Computed values

- orthorhombic Ti₂Pt₂GeSi (Pmn2₁), +1% uniaxial strain parallel to [010]: DFT (PBEsol) cell volume per atom 15 Å³/atom
- hexagonal Ti₅Ga₄ (P6₃/mcm), -2.4% isotropic strain within the (0001) plane: r2SCAN meta-GGA cell volume per atom 15 Å³/atom; vs expt.: unstrained Ti5Ga4 (P63/mcm): volume 16.21 Å³/atom (diffraction)
- tetragonal Mo₆PtAl (P4̄m2), -1.5% uniaxial strain parallel to [100]: SevenNet-0 (machine-learned potential) cell volume per atom 15 Å³/atom
- InAl3P2As2 (R3m), at 4 GPa: PBE+D3 cell volume per atom 22 Å³/atom
- rhombohedral ScTiO₃ (R3m): MACE-MPA-0 (machine-learned potential) cell volume per atom 13 Å³/atom
- tetragonal LaLuAl₂O₆ (I4̄2m), +1.2% isotropic strain within the (100) plane: PET-OMat-S (machine-learned potential) cell volume per atom 11 Å³/atom
- tetragonal BaSnF₄ (P4/nmm): PET-OMat-S+D3(BJ) (machine-learned potential) cell volume per atom 17 Å³/atom
- KBBF (KBe₂BO₃F₂): MACE-MPA-0 (machine-learned potential) cell volume per atom 13 Å³/atom; vs expt.: volume 11.78 Å³/atom (diffraction)